Computed values

Q: What does DFT (PBEsol) give for Hf6PdGa2 (P-62m)?
A: The density of states within about 0.2 eV of the Fermi level is 0.914 states/eV per atom.

Q: What does DFT (PBEsol) give for the trigonal Ni2AgIn (10-10) surface (P-3m1) (10.2 Å thick layer)?
A: The density of states within about 0.2 eV of the Fermi level is 0.702 states/eV per atom.

Q: What does HSE06 hybrid DFT give for AlB2-type CrB2?
A: The density of states within about 0.2 eV of the Fermi level is 0.165 states/eV per atom, the spin polarisation near the Fermi level is 28.23 % and the largest spin moment on one atom is 2.244 μB.
Experimentally, CrB2 (P6/mmm) has an ordered moment of 0.5 μB (hexagonal C32 (AlB2-type), single crystal, for Cr, neutron scattering).

Task: estimate the DFT-LDA result for a sheet of TiSnSSe3 (Cm) (2 layers).
Answer: density of states within about 0.2 eV of the Fermi level 0.278 states/eV per atom

Task: estimate the HSE06+D3(BJ) result for a freestanding sheet of orthorhombic CuBi (Pmma) (1-layer).
Answer: density of states within about 0.2 eV of the Fermi level 0.233 states/eV per atom

Task: estimate the BEEF-vdW result for hexagonal Y6Ga2Al (P-62m).
Answer: density of states within about 0.2 eV of the Fermi level 1.455 states/eV per atom

Task: estimate the vdW-DF-cx result for In2Ga2S3Se3 (C2).
Answer: density of states within about 0.2 eV of the Fermi level 0.114 states/eV per atom

Q: What does MS1 give for the rhombohedral Pd (0001) surface (R-3m) (6.8 Å thick layer)?
A: The density of states within about 0.2 eV of the Fermi level is 1.938 states/eV per atom.

Task: estimate the DFT (PBEsol) result for the (11-20) surface of RhTeS2 (R-3m) (7.1 Å film).
Answer: density of states within about 0.2 eV of the Fermi level 0.360 states/eV per atom

Task: estimate the DFT (PBEsol) result for the tetragonal VAu8 (001) surface (I4/mmm) (8.0 Å thick layer) (remark: not the ground state).
Answer: density of states within about 0.2 eV of the Fermi level 0.849 states/eV per atom, spin polarisation near the Fermi level 53.97 % and largest spin moment on one atom 2.651 μB

Q: What does r2SCAN meta-GGA give for the (100) surface of AgAl (P4/nmm) (4.3 Å film) (remark: doubtful)?
A: The density of states within about 0.2 eV of the Fermi level is 0.341 states/eV per atom.

Task: estimate the r2SCAN+D3(BJ)-ATM result for tetragonal Ti3InAl2 (P4/mmm).
Answer: density of states within about 0.2 eV of the Fermi level 0.746 states/eV per atom